Calculated properties

crystal	symmetry	system	theory	result	observed
germanium–silicon with 40% silicon content, grown at 900 °C and doped with gallium to 10^19.33 atoms/cm³	-	-	VASP (PBEsol)	log10 p (cm^-3) 19.34; log₁₀ solid solubility (cm⁻³) 20.77; supersaturation in energy terms -0.616 eV	-
α-Al2O3	-	-	DD-r2SCANH	calculated energy gap 10.28 eV	band gap = 8.8 eV
CaNi2B2	I4/mmm	-	r²SCAN	max. atomic moment 0.20 Bohr magnetons; saturation magnetisation μ_0M_s 0.09 T; absolute DOS spin polarization at E_F 9 %; ferromagnetic stabilization energy relative to the lowest competing magnetic order -0.2 meV per magnetic atom	-
GeO(SO4)	C2/c	-	r²SCAN	total magnetic moment per atom 0.00 μ_B/atom	-
Sc2RhGa	P4/mmm	-	r²SCAN	E_form -0.85 eV/atom	-
Li4Sc5Po6Te4	P-3m1	(0001) surface	r2SCAN+rVV10	electron work function 5.59 eV	-
CN|Si1Ge1Si1|F at −1.2% strain with 20×10¹² electrons per cm²	-	-	our DFT code (LDA, charged gate)	applied gate voltage -1.86 V; capacitive equivalent thickness 1.69 nm	-
MgRh6P4	P-6m2	-	r²SCAN	E_form -0.81 eV/atom	-
cotunnite-type CaH2	Pnma	-	r2SCAN+rVV10	total magnetic moment per atom 0.00 μ_B/atom	-
Pt2GaB	Amm2	-	GGA-PBE	ρ 14.53 g/cm^3; E_compound − E_competing phases 226 meV/atom; E_coh per atom 5.18 eV/atom; electronic density of states at the Fermi level N(E_F) 0.25 per eV per atom	-
CN/Ge2Si2/H stack (1.7% compressive strain, 2.5E13 electrons/cm²)	-	-	Quantum ESPRESSO (PBE, charged gate)	electric-field-induced change in E_g 119 meV	-
Mg2ThN2	P-3m1	-	r²SCAN	total magnetic moment per atom 0.00 μ_B/atom	-
Rb2RaH4	I-42d	-	r²SCAN	E_form -0.35 eV/atom	-
Pd9B	Cm	-	r²SCAN	volume per atom 14.3 A^3/atom	-
ZnBe3Te4	P3m1	-	HSE	calculated energy gap 2.59 eV	-
Y2Pt	Pnma	interstitial H	r²SCAN	binding energy (BE) of one additional H atom 0.62 eV; excess volume of the cell with one added H atom over the pristine cell 0.5 Å^3; M_tot(host cell + one H atom) − M_tot(host cell) 0.00 Bohr magnetons	-